Simulation summary

FeZrP (space group P-62m) was studied in SevenNet-l3i5 (machine-learned potential), where its bulk elastic modulus equals 222 GPa. MoHfN2 (space group P-3m1) was studied in r2SCAN, where its formation energy from the elements equals -1.01 eV atom⁻¹. GeSi7C8 (space group R3m) (+0.8% biaxial strain in the (0001) plane) was studied in r2SCAN+rVV10, where its average electron effective mass equals 0.45 m_e. Within PBE+D3, PbSnCl6 (space group R3) is found to have a formation energy from the elements of -1.10 eV atom⁻¹. Within PW91, In8As5Sb3 (space group Pmm2) (Pmm2-ordered, unlike-pair fraction 54%) (remark: doubtful: it includes the strain energy of another functional's geometry) is found to have a formation energy from the elements of -0.19 eV atom⁻¹. Within HSE06, manganese silicon nitride (MnSiN2) (space group Pna21) (antiferromagnetic order between adjacent (001) planes) is found to have a calculated smallest direct gap of 3.699 eV and a highest spin moment of any atom of 4.030 μB. Within HSE06@PBE, BiBaO2Br (space group I4mm) (-1% [110] uniaxial strain) is found to have a calculated smallest direct gap of 3.730 eV. RuCd2Al (space group Pm) (on the lattice of NiCd2Al) was studied in PBE, where its DOS near EF (about ±0.2 eV) equals 0.767 states/eV per atom. Si5C4Ge (space group Cm) (+1% uniaxial strain along [100], other dimensions held) was studied in PBE, where its DOS near EF (about ±0.2 eV) equals 0.100 states/eV per atom, its energy relative to the unstrained structure equals 1.424 meV per atom and its axial stress under uniaxial loading (tensile positive) equals 3.646 GPa. Within PBE+D3(BJ), CaCdMg2Se4 (space group Cm) (remark: doubtful) is found to have a directional harmonic mean hole mass ⟨1/mh*⟩⁻¹ of 1.523 m_e. Within PBEsol, chromium monophosphide (CrP) (space group Fm-3m) is found to have a volumetric mass density of 4.959 g/cc, an average distance from each atom to its closest neighbor of 2.404 angstrom, an a of 4.808 angstrom and a shortest Cr nearest-neighbor distance of 2.404 angstrom. Experiment gives CrP (Pnma) a density of 5.49 g/cm³ (X-ray). 3C-carborundum (space group F-43m) was studied in PBEsol, where its calculated smallest direct gap equals 4.443 eV. Experiment gives SiC (F-43m) a smallest direct gap of 6.0 eV (cubic, 300 K). Within revPBE, HfN (space group P63/mmc) (+2.4% uniaxial strain along [0001]) is found to have a cell volume per atom of 12.1 Å³ per atom. Experimentally, unstrained HfN (Fm-3m) has a volume of 11.53 Å³/atom (diffraction). Within LDA, PdNiSi2 (space group P21/m) (using the PtPdSi2 cell parameters) is found to have a DOS near EF (about ±0.2 eV) of 0.341 states/eV per atom. Within SevenNet-0 (machine-learned potential), rock-salt muriate of potash (space group Fm-3m) is found to have a formation energy from the elements of -2.04 eV atom⁻¹. In the lab, it shows a formation enthalpy of -436.7 kJ/mol (cubic). Within PBEsol, SnInNaO4 (space group Pmc21) (remark: doubtful) is found to have a directional harmonic mean hole mass ⟨1/mh*⟩⁻¹ of 3.200 m_e.